When Rb3LuF6 (C2/m) is calculated with DFT (PBEsol) (remark: without LO-TO splitting), the maximum zone-center phonon frequency (no LO-TO splitting) is 470 1/cm.
When Zn2PdCaGe (Imm2) is calculated with PET-OMAD-S (machine-learned potential) (remark: without LO-TO splitting), the maximum zone-center phonon frequency (no LO-TO splitting) is 232 1/cm.
We ran DFT (PBEsol) on Zn2SnCs2Te4 (C2/m) (remark: without LO-TO splitting) and found that its maximum zone-center phonon frequency (no LO-TO splitting) is 192 1/cm.
When Ru3WTi4 (P4/mmm) is calculated with DFT (PBEsol) (remark: without LO-TO splitting), the maximum zone-center phonon frequency (no LO-TO splitting) is 364 1/cm.
When PdPt4Fe5 (P4/mmm) is calculated with PET-OMat-S (machine-learned potential) (remark: without LO-TO splitting), the maximum zone-center phonon frequency (no LO-TO splitting) is 291 1/cm.
When In4AgY5 (P4/mmm) is calculated with PET-MAD-S 1.6 (machine-learned potential) (remark: without LO-TO splitting), the maximum zone-center phonon frequency (no LO-TO splitting) is 152 1/cm.
When Cu2HfSe2Te (C2/m) is calculated with PET-OMat-S (machine-learned potential) (remark: without LO-TO splitting), the maximum zone-center phonon frequency (no LO-TO splitting) is 237 1/cm.
When Co2RhHf3 (P4/mmm) is calculated with SevenNet-l3i5 (machine-learned potential) (remark: without LO-TO splitting), the maximum zone-center phonon frequency (no LO-TO splitting) is 154 1/cm.
When Au3Co2Ti3 (P-62m) is calculated with EAM (force field) (remark: without LO-TO splitting), the maximum zone-center phonon frequency (no LO-TO splitting) is 283 1/cm.
We ran DFT (PBEsol) on FeMn2 (C2/m) (remark: without LO-TO splitting) and found that its maximum zone-center phonon frequency (no LO-TO splitting) is 328 1/cm.
We ran EAM (force field) on Al5Ag (P-3m1) (remark: without LO-TO splitting) and found that its maximum zone-center phonon frequency (no LO-TO splitting) is 298 1/cm.
When NiMoO4 (Cmcm) is calculated with DFT (PBEsol) (remark: without LO-TO splitting), the maximum zone-center phonon frequency (no LO-TO splitting) is 907 1/cm. Experiment gives NiMoO4 (C2/m) a highest zone-centre phonon of 961.7 cm⁻¹ (single crystal, 295 K, Raman spectroscopy).
When AgCaSr (C2/m) is calculated with DFT (PBEsol) (remark: without LO-TO splitting), the maximum zone-center phonon frequency (no LO-TO splitting) is 171 1/cm.
When AuCoS2 (R-3m) is calculated with DFT (PBEsol) (remark: without LO-TO splitting), the maximum zone-center phonon frequency (no LO-TO splitting) is 439 1/cm.
We ran DFT (PBEsol) on BaNbRhAs2 (I-4m2) (remark: without LO-TO splitting) and found that its maximum zone-center phonon frequency (no LO-TO splitting) is 262 1/cm.
We ran PET-MAD-S 1.6 (machine-learned potential) on RaCd2P2 (P-3m1) (remark: without LO-TO splitting) and found that its maximum zone-center phonon frequency (no LO-TO splitting) is 286 1/cm.
When Hf2NbAg (P4/mmm) is calculated with DFT (PBEsol) (remark: without LO-TO splitting), the maximum zone-center phonon frequency (no LO-TO splitting) is 195 1/cm.
When Fe4Co3PtNi2 (Amm2) is calculated with DFT (PBEsol) (remark: without LO-TO splitting), the maximum zone-center phonon frequency (no LO-TO splitting) is 297 1/cm.
When Cs2TcBr4I2 (I4/mmm) is calculated with PET-OMAD-S (machine-learned potential) (remark: without LO-TO splitting), the maximum zone-center phonon frequency (no LO-TO splitting) is 220 1/cm.
We ran DFT (PBEsol) on ordered ScTe0.5Se0.5 (P-6m2) (remark: without LO-TO splitting) and found that its maximum zone-center phonon frequency (no LO-TO splitting) is 253 1/cm.
We ran DFT (PBEsol) on ZnPdMg3 (C2/m) (remark: without LO-TO splitting) and found that its maximum zone-center phonon frequency (no LO-TO splitting) is 328 1/cm.
When BaLi2SiTe4 (I-42m) is calculated with DFT (PBEsol) (remark: without LO-TO splitting), the maximum zone-center phonon frequency (no LO-TO splitting) is 349 1/cm.
We ran SevenNet-l3i5 (machine-learned potential) on Sr4RhPt (C2/c) (remark: without LO-TO splitting) and found that its maximum zone-center phonon frequency (no LO-TO splitting) is 139 1/cm.
When VHf2S4Se2 (C2/m) is calculated with rVV10 (remark: without LO-TO splitting), the maximum zone-center phonon frequency (no LO-TO splitting) is 309 1/cm.